Computed values

Q: What does HSE06 hybrid DFT give for oxygen-site nitrogen (N<sub>O</sub>) (site 1 of 3) in BaPbHf<sub>2</sub>O<sub>6</sub> (Imm2, No. 44) (on 1 of 18 sublattice sites)?
A: The calculated max. energy gap near E<sub>F</sub> is 2.252 eV, the net μ<sub>spin</sub> per cell is 1 μB and the max. atomic spin moment m<sub>s</sub> is 0.537 μB.

Q: What does SCAN+rVV10 give for selenium-site arsenic (As<sub>Se</sub>) in Mg<sub>6</sub>S<sub>5</sub>Se (C2/m, No. 12) (on 1 of 6 sublattice sites)?
A: The calculated max. energy gap near E<sub>F</sub> is 1.993 eV and the calculated E<sub>gap</sub> (HOMO-LUMO) is 0.363 eV.

In the lab, ZnP2 (P21/c) shows a band gap of 1.6 eV (beta, monoclinic, exciton optical spectroscopy).
Task: estimate the HSE06 hybrid DFT result for beta-ZnP2 (P21/c).
Answer: calculated max. energy gap near E<sub>F</sub> 1.437 eV and calculated E<sub>gap</sub> (HOMO-LUMO) 1.437 eV

Task: estimate the HSE06 hybrid DFT result for Sn substituting for P in Zn2MnPN4 (Fmm2) (1 in 4) (remark: doubtful).
Answer: calculated max. energy gap near E<sub>F</sub> 0.390 eV

Task: estimate the r2SCAN meta-GGA result for thallium-site platinum (Pt<sub>Tl</sub>) in BaTlAs (P3m1, No. 156) (on 1 of 9 sublattice sites).
Answer: calculated max. energy gap near E<sub>F</sub> 0.858 eV and calculated E<sub>gap</sub> (HOMO-LUMO) 0.000 eV

Measurements on undoped PbS (Fm-3m) find a band gap of 0.41 eV (direct).
Q: What does HSE06 hybrid DFT give for In substituting for Pb in PbS (P63/mmc) (1 in 18)?
A: The calculated max. energy gap near E<sub>F</sub> is 0.531 eV and the calculated E<sub>gap</sub> (HOMO-LUMO) is 0.000 eV.

Q: What does HSE06 hybrid DFT give for Ga<sub>3</sub>PAs<sub>2</sub> (C222, No. 21)?
A: The calculated max. energy gap near E<sub>F</sub> is 1.821 eV and the calculated E<sub>gap</sub> (HOMO-LUMO) is 1.821 eV.

Q: What does DFT (PBEsol) give for a neutral Nb vacancy in Cu3NbS3Se (R3m) (32-atom cell)?
A: The calculated max. energy gap near E<sub>F</sub> is 0.994 eV and the calculated E<sub>gap</sub> (HOMO-LUMO) is 0.000 eV.

Task: estimate the DSH result for BaMnAs<sub>2</sub>O<sub>8</sub> (C2/m, No. 12) (remark: not the ground state).
Answer: calculated max. energy gap near E<sub>F</sub> 4.529 eV, calculated E<sub>gap</sub> (HOMO-LUMO) 4.529 eV and max. atomic spin moment m<sub>s</sub> 2.903 μB

Q: What does HSE06 hybrid DFT give for the neutral fluorine interstitial (F<sub>i</sub>) in Ba<sub>3</sub>ZrTi<sub>2</sub>O<sub>9</sub> (P-3m1, No. 164) (periodic cell with 30 atoms)?
A: The calculated max. energy gap near E<sub>F</sub> is 2.374 eV, the net μ<sub>spin</sub> per cell is 1 μB and the max. atomic spin moment m<sub>s</sub> is 0.220 μB.

Experiment gives undoped YTaO4 (C2/c) a band gap of 5.0 eV (transmittance).
Task: estimate the TASK result for Mo substituting for Ta in M-YTaO4 (C2/c) (25% Mo).
Answer: calculated max. energy gap near E<sub>F</sub> 2.793 eV and calculated E<sub>gap</sub> (HOMO-LUMO) 0.696 eV

Q: What does DFT-LDA give for a neutral vacancy on the indium sublattice (V<sub>In</sub>) in In<sub>2</sub>TiO<sub>5</sub> (Cmcm, No. 63) (periodic cell with 48 atoms) (remark: doubtful)?
A: The calculated max. energy gap near E<sub>F</sub> is 2.039 eV.

Task: estimate the HSE06 hybrid DFT result for nickel-site platinum (Pt<sub>Ni</sub>) (site 1 of 2) in MgNi<sub>2</sub>IrO<sub>6</sub> (R3, No. 146) (on 1 of 8 sublattice sites) (remark: doubtful).
Answer: calculated max. energy gap near E<sub>F</sub> 0.203 eV, calculated E<sub>gap</sub> (HOMO-LUMO) 0.000 eV, net μ<sub>spin</sub> per cell 4 μB and max. atomic spin moment m<sub>s</sub> 1.594 μB

In experiments on BiGeSbTe4 (trigonal, R-3m), the band gap is 0.2 eV.
Q: What does HSE06 hybrid DFT give for monoclinic BiGeSbTe4 (P2)?
A: The calculated max. energy gap near E<sub>F</sub> is 0.201 eV and the calculated E<sub>gap</sub> (HOMO-LUMO) is 0.201 eV.

Q: What does PBE0 give for CsNO<sub>2</sub> (P3<sub>1</sub>21, No. 152)?
A: The calculated max. energy gap near E<sub>F</sub> is 5.085 eV and the calculated E<sub>gap</sub> (HOMO-LUMO) is 5.085 eV.

As measured, InP (P63mc) has a band gap of 1.42 eV (nanostructure, 300 K, photoluminescence).
Task: estimate the CAM-B3LYP result for Bi substituting for In in wurtzite InP (P63mc) (1 in 24).
Answer: calculated max. energy gap near E<sub>F</sub> 3.068 eV and calculated E<sub>gap</sub> (HOMO-LUMO) 3.068 eV